RPBE run on C15 ScAl2 (Fd-3m) finished: cell length a = 7.648 Å [measured: a = 7.58 Å (powder XRD)]
optB88-vdW run on Bi2MnTe4 (R-3m) finished: cell length a = 4.349 Å, unit-cell parameter c = 41.450 Å [measured: a = 4.314, c = 40.741 Å]
DFT-r2SCAN run on zinc blende CuCl finished: calculated minimum direct band gap = 0.97 eV [measured: band gap 3.4 eV (0 K)]
B3LYP run on rutile MnF2 (P42/mnm) (remark: in its own antiferromagnetic order) finished: net magnetic moment μ = 0.00 Bohr magnetons per atom
vdW-DF-cx run on YB6 (yttrium boride) (Pm-3m) finished: elastic stiffness constant C33 = 459 GPa, elastic stiffness constant C44 = 29.4 GPa, elastic stiffness constant C66 = 29.4 GPa
PBE+D3 run on tongbaite (Cr3C2) finished: local spin moment on Cr = 0.00 μB, local spin moment on C = 0.00 μB
revPBE+D3 run on chalcopyrite CuGaSe2 (I-42d) finished: longitudinal elastic wave velocity = 4.39 km s⁻¹, speed of sound (shear) = 2.25 km s⁻¹, θD = 267 K [measured: Debye temperature 275 K (chalcopyrite)]
vdW-DF-cx run on spodumene (LiAlSi2O6) finished: calculated band gap = 5.59 eV
B3LYP run on MnPd intermetallic (Pm-3m) finished: ΔHf = -0.70 eV per atom
RPBE run on zinc-blende GaAs (F-43m) finished: ΔHf = -0.33 eV per atom [measured: formation enthalpy -17 kcal/mol (298 K)]
PBE0 run on rock-salt KCl (Fm-3m) finished: calculated band gap = 7.16 eV [measured: band gap 8.7 eV]
BEEF-vdW run on defect chalcopyrite CdIn2Te4 (I-4) finished: ΔHf = -0.38 eV per atom
B3LYP run on MnPSe3 (R-3) (remark: it relaxed far from the starting structure) finished: ΔHf = -0.54 eV per atom
HSEsol run on B2 NiAl finished: elastic stiffness constant C33 = 250 GPa, elastic stiffness constant C44 = 129 GPa, elastic stiffness constant C66 = 129 GPa [measured: C44 112 GPa (B2, single crystal, 298 K)]
optB88-vdW run on alpha-GeSe (Pnma) finished: cell length a = 11.127 Å, lattice parameter b = 3.892 Å, unit-cell parameter c = 4.503 Å [measured: a = 10.833, b = 3.836, c = 4.395 Å (orthorhombic alpha-GeSe, single crystal, 250.7 K, Pnma setting, single-crystal XRD, on the paper's own axes)]
HSEsol run on calcite-type VBO3 finished: mean atomic volume = 8.7 Å^3/atom [measured: volume 8.64 Å³/atom (diffraction)]
MS2 run on rock-salt LaSe (Fm-3m) finished: mean atomic volume = 27.8 Å^3/atom [measured: volume 27.60 Å³/atom (diffraction)]
G₀W₀@r2SCAN+U with spin-orbit coupling run on MnTiO3-I, on the r2SCAN+U structure finished: calculated band gap = 3.52 eV
BLYP run on Bi12GeO20 (I23) finished: mean atomic volume = 17.8 Å^3/atom [measured: volume 15.82 Å³/atom (diffraction)]
MS2 run on rock-salt CaTe (Fm-3m) finished: shear modulus of a randomly oriented polycrystal = 25.7 GPa, tensile modulus (isotropic) = 63.3 GPa, isotropic Poisson's ratio = 0.231, elastic stiffness constant C11 = 90.3 GPa, elastic stiffness constant C12 = 13.7 GPa, elastic stiffness constant C13 = 13.7 GPa
PBE+D3 run on PtAs2 (platinum arsenide) (Pa-3) finished: mean atomic volume = 17.9 Å^3/atom [measured: volume 17.70 Å³/atom (diffraction)]
DD-r2SCANH with spin-orbit coupling run on CsCl-type TlCl, on the r2SCAN+rVV10 structure finished: calculated band gap = 2.82 eV [measured: band gap 3.25 eV (CsCl structure, 4.2 K, indirect, X6+ to R6-)]
PBE0 run on hexagonal ReB2 finished: elastic stiffness constant C33 = 1126 GPa, elastic stiffness constant C44 = 292 GPa, elastic stiffness constant C66 = 258 GPa [measured: C33 1023 GPa (hexagonal ReB2 type, 295 K, resonant ultrasound spectroscopy), C44 269 GPa (hexagonal ReB2 type, 295 K, resonant ultrasound spectroscopy), C66 241 GPa (hexagonal ReB2 type, 295 K, resonant ultrasound spectroscopy)]
r2SCAN0 run on K4Ge(P2S6)2 (C2/c) finished: cell length a = 12.342 Å, lattice parameter b = 7.954 Å, unit-cell parameter c = 23.330 Å, unit cell parameter beta = 100.78 degrees